| compound | symmetry | case | theory | remark | result | observed |
|---|---|---|---|---|---|---|
| metacinnabar (mercury sulfide) | - | - | AM05 | - | theoretical band gap 0.00 eV | HgS (F-43m): optical gap = 0.54 eV (film, absorption edge from transmission and reflection) |
| C<sub>4</sub>H<sub>5</sub>IN<sub>2</sub>O | P-1 | -4.5% biaxial strain in the (010) plane, other dimensions held | N12 | doubtful | mean electron mass 1.53 m_e | - |
| C<sub>2</sub>H<sub>6</sub>Cd | P2<sub>1</sub>/c | at 2 GPa | PET-OMAD-S+D3(BJ) (machine-learned potential) | without LO-TO splitting | top optical phonon 3085 cm-1 | - |
| calcium ferrite-type CaAl<sub>2</sub>O<sub>4</sub> | - | -1.5% biaxial strain in the (001) plane | r2SCANh | - | theoretical smallest direct gap 6.311 eV | - |
| C<sub>6</sub>H<sub>14</sub>N<sub>4</sub>O<sub>4</sub>S<sub>2</sub> | P-1 | at 2 GPa | rVV10 | - | volume 8.9 Å³/atom | C6H14N4O4S2 (P-1) at ambient pressure: volume = 10.37 Å³/atom (100 K, diffraction) |
| Pt<sub>3</sub>SnTe<sub>8</sub> | P2/m | -4.5% biaxial strain in the (010) plane, other dimensions held | PBEsol | doubtful: it relaxed to a cell whose proportions differ from the given one's by over 8% | density of states within about 0.4 eV of the Fermi level 0.366 states/eV per atom; energy relative to the unstrained cell 54.58 meV/atom; mean in-plane stress, positive in tension -8.779 GPa | - |
| YLaO<sub>2</sub>Te | I4mm | -0.8% biaxial strain in the (001) plane | r2SCANh | - | theoretical band gap 2.48 eV | - |
| Sc<sub>2</sub>S<sub>3</sub> (scandium(III) sulfide) | Fddd | - | r2SCAN+D3(BJ) | doubtful | mean electron mass 0.46 m_e | - |
| Zn<sub>6</sub>AgNiRh<sub>4</sub> | I4/mmm | - | MACE-MPA-0 (machine-learned potential) | - | lowest optical phonon at the zone centre (negative if imaginary) 72.82 cm⁻¹ | - |
| ZnMgO<sub>2</sub> | P3m1 | +3% uniaxial strain along [11-20] | r2SCAN | - | mean electron mass 0.28 m_e | - |
| C<sub>2</sub>CdN<sub>2</sub> | P4<sub>2</sub>/mnm | - | r2SCAN+D3(BJ) | - | hole mass (harmonic mean over directions) 1.075 m_e | - |
| NbTaK<sub>2</sub>O<sub>6</sub> | R3m | - | RS-DDH | - | theoretical band gap 3.97 eV | KTa0.5Nb0.5O3 (alloy): band gap = 3.6 eV |
| CuZnPd<sub>2</sub>Pt<sub>4</sub>Mg<sub>8</sub> | P2/m | - | PET-MAD-S 1.6 (machine-learned potential) | - | lowest optical phonon at the zone centre (negative if imaginary) 43.12 cm⁻¹ | - |
| Ca<sub>2</sub>Sr<sub>2</sub>Sb<sub>2</sub>Te | I4/mmm | - | TPSSh | - | theoretical band gap 1.05 eV | - |
| Pd<sub>5</sub>Co<sub>3</sub> | P4/mmm | -3% biaxial strain in the (001) plane | HSE06 | - | theoretical band gap 0.00 eV | - |
| FeCo2Rh | Pmm2 | - | PET-OMat-S (machine-learned potential) | not the ground state | volume 12.1 Å³/atom | - |